First-principles data

1. rhombohedral Zn<sub>2</sub>Ga<sub>3</sub>AlO<sub>8</sub> (space group R-3m, no. 166): HSE06+BSE n(589 nm) with excitonic effects 1.944
2. monoclinic ZrTiSe<sub>4</sub> (space group P2/m, no. 10): rVV10 (remark: without LO-TO splitting) highest phonon wavenumber at q = 0 (without LO–TO splitting) 264 cm⁻¹
3. hexagonal NbGe (space group P6<sub>3</sub>/mmc, no. 194): SevenNet-0 (machine-learned potential) mean atomic volume 18.1 Å³ per atom
4. HfTa5C6 (space group P-3m1): PET-OMat-S (machine-learned potential) elastic modulus C<sub>44</sub> 216.8 GPa, Poisson's ratio (Hill) 0.244, speed of sound (longitudinal, polycrystalline) 6.226 km s⁻¹, shear sound speed (polycrystalline) 3.621 km s⁻¹, Debye temperature (elastic) 531.2 K
5. trigonal CdTiSO<sub>6</sub> (space group P312, no. 149): PBEsol+DMFT max. long-lived d moment (PM state) 0.020 μ_B, maximum instantaneous local moment of a d shell 1.153 μ_B
6. rhombohedral Y<sub>2</sub>Sc<sub>2</sub>AlN<sub>5</sub> (space group R3m, no. 160), +2% uniaxial strain along [1-100]: GW (G₀W₀@r2SCAN) calculated band gap 0.87 eV
7. monoclinic BiInSe<sub>3</sub> (space group P2<sub>1</sub>/m, no. 11): PBEsol harmonic mean of the directional hole effective masses 0.462 m_e, isotropic shear modulus μ (Hill approximation) 14.34 GPa, E<sub>VRH</sub> 37.66 GPa, frequency of the highest optical mode at Γ in the computed cell 194.1 cm⁻¹, Poisson's ratio (Hill) 0.313, speed of sound (longitudinal, polycrystalline) 2.804 km s⁻¹
8. orthorhombic BaCu<sub>4</sub>As<sub>2</sub> (space group Cmmm, no. 65), +2.4% biaxial strain in the (100) plane, other dimensions held: PBEsol (remark: doubtful) strain energy 10.38 meV per atom
9. orthorhombic YAlO<sub>3</sub> (space group Pnma, no. 62), -2.4% biaxial strain in the (001) plane, other dimensions held: HSE06 calculated band gap 7.24 eV
10. Zr4PtCu (space group Cmmm): PBEsol mean atomic volume 19.1 Å³ per atom
11. ZrSnPt3Se10 (space group P3m1): optB88-vdW electronic DOS in a window of about ±0.4 eV centered on the Fermi energy 0.186 states/eV per atom
12. BiSb3S4F4 (space group Pm): rVV10 (remark: doubtful: the cell and its end members may not have kept one structure) mixing energy relative to BiSF and SbSF in the Pnma structure 1.948 meV per atom
13. tetragonal TaP (space group I4<sub>1</sub>md, no. 109): MACE-MPA-0 (machine-learned potential) (remark: without LO-TO splitting) highest phonon wavenumber at q = 0 (without LO–TO splitting) 335 cm⁻¹ [measured: highest zone-centre phonon 410.9 cm⁻¹ (non-centrosymmetric body-centred tetragonal (NbAs type), single crystal, 300 K, polarized micro-Raman)]
14. RbNa2H3 (space group Immm), -0.75% uniaxial strain along [001]: HSE06 a 3.890 Å, lattice parameter b 4.769 Å, lattice parameter c 11.90 Å, density ρ 2.022 g/cm^3, mean distance to the closest neighbouring atom 2.411 Å, shortest Na–neighbor distance in the first coordination shell 2.251 Å
15. Zr2TaAuN (space group P4/mmm): AM05 electronic DOS in a window of about ±0.2 eV centered on the Fermi energy 0.549 states/eV per atom
16. trigonal ZnCd<sub>3</sub>STe<sub>3</sub> (space group P3m1, no. 156): HSE06 formation energy from the elements -0.57 eV atom⁻¹
17. orthorhombic Y<sub>4</sub>S<sub>3</sub>O<sub>4</sub> (space group Amm2, no. 38): SCAN+rVV10 mean atomic volume 16.7 Å³ per atom
18. SrPbF6 (space group R-3), +4.5% shear strain between [1-100] and [11-20]: DD-r2SCANH+SOC calculated band gap 9.90 eV
19. orthorhombic Li<sub>2</sub>H<sub>4</sub>O<sub>2</sub>BrI (space group Pmm2, no. 25): LDA static dielectric constant κ 11.4
20. Si4GeSn3 (space group R3m): HSE06 Debye temperature (elastic) 323.5 K
21. cubic CrSe<sub>2</sub> (space group Pa-3, no. 205): PBEsol (remark: without LO-TO splitting) highest phonon wavenumber at q = 0 (without LO–TO splitting) 266 cm⁻¹
22. orthorhombic Ta<sub>6</sub>NiPt<sub>3</sub> (space group Amm2, no. 38), +0.75% biaxial strain in the (100) plane: EAM (force field) mean atomic volume 16.9 Å³ per atom
23. cubic Ti<sub>3</sub>Sn (space group Pm-3n, no. 223): PET-OMAD-S (machine-learned potential) formation energy from the elements -0.34 eV atom⁻¹
24. ZrRuFeGe (space group F-43m): r2SCAN+rVV10 formation energy from the elements -0.38 eV atom⁻¹